r2SCAN gives FePt3 (space group #139) a density of 18.09 g/cc, a decomposition energy (negative if stable) of 49 meV/atom, an atomization energy per atom of 5.68 eV per atom and a density of states at the Fermi level of 0.78 per eV per atom. Experiment gives FePt3 (isoferroplatinum, Pm-3m) a density of 18.41 g/cm³ (calculated from X-ray cell).
r2SCAN+U predicts that CuV2O6 (space group #14) has a heat of formation of -1.89 eV per atom.
r2SCAN gives YScGe2 (space group #38) a shear elastic modulus of 60 GPa and a Young's modulus of 147 GPa.
HSE06 gives Ra2BiI (space group #141) a calculated min. direct gap of 1.09 eV.
r2SCAN gives TaV3Ru2B4 (space group Amm2) (no spin) a shear elastic modulus of 129 GPa and a Young's modulus of 337 GPa.
r2SCAN gives VMnB4 (space group #187) a largest atomic magnetic moment of 0.61 Bohr magnetons, a magnetic polarization J of 0.00 T, a Fermi-level spin polarization magnitude of 0.0 % and a min(E_non-FM) − EFM of -9 meV per magnetic atom.
HSE06 gives LiC2N3 (space group #36) a calculated band-gap energy of 6.16 eV.
r2SCAN predicts that α-Cr2O3 has a calculated min. direct gap of 2.63 eV. Measurements on Cr2O3 (corundum, R-3c) find a smallest direct gap of 3.2 eV (film, 300 K, UV-Vis-IR absorption).
r2SCAN gives BaRuH8 (space group #119) a calculated min. direct gap of 3.70 eV.
r2SCAN predicts that CdTiO3 (space group #26) has a total magnetic moment per atom of 0.00 μB/atom.
PBE gives BiI3 (space group #148) a calculated band-gap energy of 2.53 eV. Measurements on BiI3 (layered rhombohedral) find a band gap of 1.67 eV (indirect).
DD-RSH-CAM with spin-orbit coupling gives Rb2Sn2O3 (space group #166) an offset of the lowest direct gap above the band gap calculated with DD-RSH-CAM of 0.00 eV.
PBE gives Li2MgSiO4 (space group #7) a heat of formation of -2.60 eV per atom.
optB86b-vdW gives gamma-PdCl2 a calculated min. direct gap of 0.87 eV.
r2SCAN+rVV10 predicts that InTaS3I (space group #29) has a mean atomic volume of 27.9 Å^3/atom.
r2SCAN+rVV10 predicts that tetragonal KN3 has a density of 2.13 g/cc, a decomposition energy (negative if stable) of -43 meV/atom and an atomization energy per atom of 4.07 eV per atom. In the lab, KN3 (I4/mcm) shows a density of 2.04 g/cm³ (body-centred tetragonal).